A neutral O vacancy (site 2 of 2) in MgV2ZrO6 (R3) (40-atom cell, from the pure elements) was studied in GGA-PBEsol, where its defect formation enthalpy ΔHf equals 5.73 eV. Within DFT-LDA, CsGaO2 (C2/m) is found to have a reciprocal of the direction-averaged inverse hole effective mass of 0.766 m0. Within Stillinger-Weber (force field), wurtzite cadmium telluride (P6_3mc, no. 186) is found to have an atomic volume of 34.0 Å^3/atom. In the lab, CdTe (F-43m) shows a volume of 34.01 Å³/atom (diffraction). Within BLYP, the (110) face of AgInHfS3 (silver indium hafnium sulfide) (Cmcm, no. 63) (film thickness 10.5 Å) is found to have an ionization energy of 4.99 eV. the Al5AsSb4 (100) surface (Imm2, no. 44) (film thickness 8.6 Å) was studied in MACE-MPA-0 (machine-learned potential), where its E_surf equals 0.51 J/m². Neutral antisite La on the In sublattice in intermetallic LaPd9In2 (P4/mmm, no. 123) (24-atom supercell, referenced to the pure elements) was studied in MACE-MPA-0 (machine-learned potential), where its defect formation enthalpy ΔHf equals -1.50 eV. Within r²SCAN, a substitutional Sn impurity at the Ga site (site 2 of 3) in intermetallic Sr2Rh3PtGa4 (P-4m2, no. 115) (1 out of 16) is found to have an electronic density of states near the Fermi level (within about 0.4 eV) of 0.397 states/eV per atom. The (100) face of Mg4ZnSe5 (magnesium zinc selenide) (I-4m2, no. 119) (film thickness 8.3 Å) was studied in HSE, where its E_surf equals 0.45 J/m². Within r²SCAN, Ti2Nb2C3N (R-3m) is found to have a length of lattice vector a of 3.100 Å and a cell length c of 30.45 Å. Within r²SCAN, the (10-10) face of SrCaGe (strontium calcium germanide) (P-62m, no. 189) (film thickness 6.9 Å) is found to have a workfunction of 2.47 eV. the intermetallic HfPd5In4 (110) surface (P4/mmm, no. 123) (film thickness 9.4 Å) was studied in GGA-PBEsol, where its workfunction equals 4.44 eV. A neutral Au interstitial in intermetallic CaPd4Au8 (C2/m, no. 12) (26-atom supercell) was studied in GGA-PBEsol, where its electronic density of states near the Fermi level (within about 0.4 eV) equals 0.398 states/eV per atom.